First-principles data

Within r2SCAN+rVV10, ScGeS3 (space group R-3) is found to have a formation energy per atom of -1.2 eV/atom. Within DFT-HSE06, Mg7H12F2 (space group No. 12) is found to have a formation energy per atom of -0.7 eV/atom. Within DFT-PBEsol, LiLaBiAs (space group No. 129) is found to have a formation energy per atom of -0.9 eV/atom. Ta6NbGe (space group No. 25) was studied in DFT-r2SCAN, where its formation energy per atom equals -0.1 eV/atom. In the lab, PtAl (P213) shows a formation enthalpy of -199.9 kJ/mol (quoted from the de Boer and Pretorius compilations). Within DFT-PBE, PtAl (space group No. 187) is found to have a formation energy per atom of -0.8 eV/atom. Within r2SCAN+rVV10, Pb2SICl (space group No. 62) is found to have a formation energy per atom of -0.9 eV/atom. NaCa2N (space group P-3m1) was studied in DFT-r2SCAN, where its formation energy per atom equals -0.7 eV/atom. Cu3CdSeI3 (space group No. 164) was studied in r2SCAN+D4, where its formation energy per atom equals -0.3 eV/atom. KNbWO6 (space group No. 1) was studied in DFT-r2SCAN, where its formation energy per atom equals -2.6 eV/atom. Pb(SCN)Cl (space group Pnma) was studied in DFT-r2SCAN, where its formation energy per atom equals -0.4 eV/atom. WI4Br2 (space group No. 12) was studied in HSE06+D3, where its formation energy per atom equals -0.2 eV/atom. Within r2SCAN+rVV10, In2Te2S (space group No. 9) is found to have a formation energy per atom of -0.5 eV/atom.